Computed values

## clinoenstatite-type GeMgO3(001) slab, film thickness 5.1 Å
PBE results
ionization potential: 6.3 eV

## 1T-SSeSn, 2D sheet, 2-layer-thick film
rev-vdW-DF2 results
remark: doubtful
ionization potential: 6.5 eV

## O2TeY2(100) slab (I4/mmm, No. 139), film thickness 3.9 Å
r2SCAN results
ionization potential: 4.6 eV

## ordered Sn0.75Ge0.25Se2 (P-3m1, No. 164), 2D sheet, 1 monolayer
PBE+D3(BJ) results
ionization potential: 5.8 eV

## ordered SnS1.5Se0.5, neutral antisite Se on the S sublattice (site 1 of 3) in a sheet, 36-site supercell
PBEsol results
ionization potential: 6.1 eV

## Hf3S3Te2Se, sheet
revTPSS results
ionization potential: 5.1 eV

## shcherbinaite (O5V2), (010) surface plane, film thickness 5.8 Å
PBEsol results
ionization potential: 6.7 eV

## Al3AsPSb(010) slab (Cm, No. 8), film thickness 4.1 Å
HSE06@PBE results
ionization potential: 6.0 eV

## cubic GaP(110) slab, film thickness 5.8 Å
PBE0@PBE results
ionization potential: 6.2 eV
experiment: ionisation energy = 6.01 eV ((110) face)

## Cd2Hg2Te5Zn(11-20) slab (R3m, No. 160), film thickness 4.6 Å
PBE results
ionization potential: 5.3 eV

## ordered Sn0.5Ge0.5Te, 2D sheet
HSE06 results
remark: doubtful
ionization potential: 4.1 eV

## wurtzite AsIn(10-10) slab, film thickness 3.8 Å
PBE results
ionization potential: 5.1 eV
experiment: AsIn (F-43m): ionisation energy = 5.3 eV (photoemission threshold)

## Ga2NP(11-20) slab (P3m1, No. 156), film thickness 7.1 Å
PBE results
ionization potential: 5.4 eV

## θ-Al2O3(100) slab (C2/m, No. 12), film thickness 5.8 Å
PBE results
ionization potential: 7.0 eV

## Pb3SSeTe(11-20) slab (P3m1, No. 156), film thickness 4.4 Å
PBEsol results
ionization potential: 4.9 eV

## Bi2Se2Te, 2D sheet
PBE0@PBE results
ionization potential: 6.7 eV

## sinoite (N2OSi2), (010) surface plane, film thickness 11.0 Å
PBE results
ionization potential: 6.8 eV

## MgO3Ti, (0001)-oriented film, approximately 9 Å thick, with Si on the outermost Ti sites
LAK results
ionization potential: 7.7 eV

## GaAl2P2N (Imm2), (100) surface, 3.6 Å film
PBE0@PBE results
ionization potential: 6.3 eV

## ordered Sc0.5Al0.5N(110) slab (P4/mmm, No. 123), film thickness 8.6 Å
PBEsol results
ionization potential: 3.7 eV

## ordered Hg0.5Zn0.5O(110) slab (Cmmm, No. 65), film thickness 18.3 Å
PBE results
ionization potential: 5.7 eV

## O2Zr(100) slab (P42/nmc, No. 137), film thickness 5.4 Å
PBE results
ionization potential: 4.8 eV

## S3Sb4SeTe2 (Pm, No. 6), 2D sheet, 3-layer-thick film
r2SCAN+D4 results
remark: doubtful
ionization potential: 4.7 eV

## ordered CdSe0.5Te0.5(100) slab (Pmn21, No. 31), film thickness 6.7 Å
PBEsol+D3(BJ) results
ionization potential: 5.6 eV